First-principles data

Crystal & Space group & System & Functional & Remark & Result & experiment \\
\hline
HfPtS$_{4}$ & P2/m & - & r2SCAN+rVV10 & - & electron band mass 0.45 m₀ & - \\
AgAu$_{2}$Sb & R$\bar{3}$m & at 4.5 GPa & r²SCAN & - & lattice constant a 4.735 Å; lattice parameter c 23.59 Å; density 13.57 g/cm³; average nearest-neighbour interatomic distance 2.844 Å; mean distance between the Au site and its first-shell neighbors 3.019 Å & - \\
MnZnSb$_{2}$O$_{7}$ & C2 & -1.6% uniaxial strain along [010] & PBE & - & magnetization M 0.45 μB/atom & - \\
bismuth tantalate & Cmmm & - & r²SCAN & - & computed smallest valence-to-conduction band gap at the same k-point 2.049 eV & BiTaO4 (P-1): band gap 3.06 eV (powder, UV-vis diffuse reflectance) \\
AlGa5P6 & Cm & - & TPSS & doubtful: it includes the strain energy of another functional's geometry & ΔE$_{f}$ -0.46 eV/atom & - \\
iron diantimonide & Pnnm & - & MACE-MPA-0 (machine-learned potential) & - & volume per atom 20.2 Å³ per atom & volume 20.32 Å³/atom (diffraction) \\
lutetium nitride & Fm$\bar{3}$m & - & PET-OMat-S (machine-learned potential) & - & bulk modulus K 155 GPa & - \\
chalcopyrite copper aluminum disulfide & - & -2% uniaxial strain along [001] & PBE & - & average transverse strain 0.788 % & - \\
ScNbN$_{2}$O & Cmmm & +2% uniaxial strain along [010] & PBE & - & volume per atom 16.6 Å³ per atom & - \\
indium oxide & P3$_{1}$21 & - & HSE06@PBE & - & computed smallest valence-to-conduction band gap at the same k-point 1.586 eV & In2O3 (Ia-3): optical gap 3.7 eV \\
ZrMoN2 & P3m1 & on the lattice of TiMoN2 & PW91 & - & density of electronic states g(E) within roughly 0.2 eV on either side of the Fermi level 0.476 states/eV per atom; average v$_{F}$ 2.519 10⁵ m/s & - \\
RuCoSi$_{2}$ & P2$_{1}$ & -3% biaxial strain in the (001) plane & PBEsol & - & lattice constant a 4.424 Å; unit cell dimension b 4.423 Å; lattice parameter c 4.718 Å; density 7.776 g/cm³; average nearest-neighbour interatomic distance 2.309 Å; minimum first-shell coordination distance d$_{min}$ of Co 2.308 Å & - \\
hexagonal-diamond germanium & - & - & PET-MAD-S 1.6 (machine-learned potential) & - & bulk modulus K 60 GPa & Ge (Fd-3m): bulk modulus 77 GPa (experimental reference value) \\
Si$_{2}$CO$_{6}$ & C222 & - & PBE & doubtful & hole effective mass (harmonic mean over directions) 2.511 m₀ & - \\
B1 potassium hydride & - & - & PBEsol & - & hole effective mass (harmonic mean over directions) 1.076 m₀ & - \\
ordered Na$_{0.5}$Li$_{0.5}$Mn$_{2}$S$_{4}$ & F$\bar{4}$3m & -0.5% biaxial strain in the (110) plane & PET-OMat-S (machine-learned potential) & - & strain-induced change in total energy 0.160 meV/atom; mean in-plane stress σ$_{∥}$ (positive = tensile) -0.246 GPa & - \\
CoPt$_{2}$Ni & Cm & - & EAM (force field) & - & volume per atom 12.7 Å³ per atom & - \\
CaCdF4 & R-3m & +2.25% biaxial strain in the (10-10) plane, other dimensions held & PBE & - & average nearest-neighbour interatomic distance 2.392 Å; minimum first-shell coordination distance d$_{min}$ of F 2.388 Å; longest F–neighbour distance in the first coordination sphere 2.444 Å & - \\
SnTiI$_{8}$ & P2 & - & PET-OMAD-S+D3(BJ) (machine-learned potential) & - & Voigt–Reuss–Hill shear modulus 9.83 GPa; E$_{Hill}$ 25.13 GPa & - \\
PbZrO3 & Pm-3m & on the lattice of PbTiO3 & PBE & - & computed E$_{gap}$ 2.47 eV & - \\
Na$_{2}$TiO$_{3}$ & Immm & - & MACE-MPA-0 (machine-learned potential) & - & ΔE$_{f}$ -2.42 eV/atom & Na2TiO3 (A): formation enthalpy -1576.1 kJ/mol (298 K) \\
Hf5AlSiC3 & R3m & - & SevenNet-0 (machine-learned potential) & - & ΔE$_{f}$ -0.84 eV/atom & - \\
ordered Mg$_{0.5}$Zn$_{0.5}$SnH$_{3}$ & Amm2 & - & rev-vdW-DF2 & - & volume per atom 18.1 Å³ per atom & - \\
SnSSe & - & 2D slab & PBE & - & hole effective mass (harmonic mean over directions) 0.497 m₀ & - \\
ordered Zr$_{0.25}$Ti$_{0.75}$N & Cmmm & - & revPBE & - & density of electronic states g(E) within roughly 0.2 eV on either side of the Fermi level 0.423 states/eV per atom & - \\
ordered Mg$_{0.5}$Zn$_{0.5}$O & P3m1 & - & r²SCAN & doubtful & hole effective mass (harmonic mean over directions) 0.853 m₀ & - \\
Sr2MnIn2O6 & I4/mmm & - & PBE+U & - & ΔE$_{f}$ -2.27 eV/atom & - \\
BiSb$_{3}$Se$_{3}$Te$_{3}$ & - & 2D slab & HSE06@PBE & - & computed smallest valence-to-conduction band gap at the same k-point 1.308 eV & - \\
SiC & P63/mmc & - & WC & - & density of electronic states g(E) within roughly 0.2 eV on either side of the Fermi level 0.134 states/eV per atom; relative energy E$_{rel}$ (reference: R3m structure) 739.8 meV/atom & - \\
ordered Ta$_{0.5}$Nb$_{0.5}$N & C2/m & -0.8% uniaxial strain along [100] & r²SCAN & - & lattice constant a 10.26 Å; unit cell dimension b 3.115 Å; lattice parameter c 5.467 Å; density 11.61 g/cm³; average nearest-neighbour interatomic distance 2.138 Å; minimum first-shell coordination distance d$_{min}$ of N 2.061 Å & - \\
BaPbZr$_{2}$O$_{6}$ & Amm2 & - & PBEsol & - & lattice constant a 8.317 Å; unit cell dimension b 5.882 Å; lattice parameter c 5.954 Å; density 7.103 g/cm³; average nearest-neighbour interatomic distance 2.160 Å & - \\
Zr$_{2}$MoN$_{3}$ & P$\bar{3}$m1 & - & r²SCAN & - & density 7.779 g/cm³; average nearest-neighbour interatomic distance 2.238 Å; lattice constant a 3.225 Å; lattice parameter c 7.594 Å; average Zr-site bond length (6 nearest neighbors) 2.267 Å & - \\